First-principles data

vdW-DF3-opt2 run on CNb2Sn MAX phase finished: elastic stiffness coefficient c33 = 263 GPa, elastic stiffness coefficient c44 = 106 GPa, elastic stiffness coefficient c66 = 80.3 GPa
RPBE run on 211 MAX phase AlCTi2 finished: a-axis length = 3.086 Å, cell parameter along the c axis = 13.845 Å; vs measured: a = 3.062, c = 13.668 Å (X-ray diffraction refinement)
PBE0 run on α-P4S3 [Pnma] (remark: it relaxed far from the starting structure) finished: a-axis length = 11.159 Å, unit cell dimension b = 10.136 Å, cell parameter along the c axis = 16.290 Å; vs measured: a = 10.456, b = 9.548, c = 13.625 Å (diffraction, on the paper's own axes)
revPBE run on cubic GeTe finished: mean atomic volume = 27.8 Å^3/atom; vs measured: volume 26.81 Å³/atom (diffraction)
PBE+D3 run on Mo2N [I4_1/amd] finished: magnetic moment = 0.00 μ_B/atom
r2SCAN run on Heusler MnNi2Sn finished: mean atomic volume = 13.7 Å^3/atom; vs measured: volume 13.91 Å³/atom (diffraction)
rVV10 run on NaCl-type OSr finished: a-axis length = 5.197 Å; vs measured: a = 5.15 Å (rock salt)
HSE06 run on B2 CsI finished: mean atomic volume = 50.0 Å^3/atom; vs measured: volume 47.62 Å³/atom (diffraction)
SCAN run on BLiO2 [P2_1/c] finished: a-axis length = 5.820 Å, unit cell dimension b = 4.343 Å, cell parameter along the c axis = 6.374 Å, unit-cell angle β = 115.24 deg; vs measured: a = 5.853, b = 4.346 Å (monoclinic, infinite BO2 chains, single crystal, P2_1/c setting, single-crystal XRD, on the paper's own axes)
PBEsol run on Heusler Co2GaV finished: spin magnetic moment μS on the cobalt atom = 0.91 Bohr magnetons, spin magnetic moment μS on the vanadium atom = 0.22 Bohr magnetons
vdW-DF2 run on rock-salt NaCl [Fm-3m] finished: longitudinal sound velocity = 4.76 km/s, transverse sound speed cT = 2.75 km/s, TD = 318 K; vs measured: longitudinal speed of sound 4.528 km/s (rock salt, 297 K, Hill average from single-crystal constants, resonance), transverse speed of sound 2.61 km/s (Voigt-Reuss-Hill average of measured elastic constants), Debye temperature 321 K (from elastic constants)
PBE run on argyrodite Ag8GeS6 (remark: it relaxed far from the starting structure) finished: mean atomic volume = 20.9 Å^3/atom; vs measured: volume 19.99 Å³/atom (diffraction)
optB88-vdW run on δ-TaN [Fm-3m] finished: a-axis length = 4.419 Å; vs measured: a = 4.336 Å (δ, fcc)
r2SCAN+U run on NaO4V2 [C2/c] finished: longitudinal sound velocity = 6.01 km/s, transverse sound speed cT = 3.24 km/s, TD = 382 K
BLYP run on zircon-type CrO4Y finished: spin magnetic moment μS on the chromium atom = 0.75 Bohr magnetons
HSEsol run on rock-salt AgBr [Fm-3m] finished: calculated band gap = 1.85 eV; vs measured: band gap 2.5 eV (powder, UV-vis diffuse reflectance)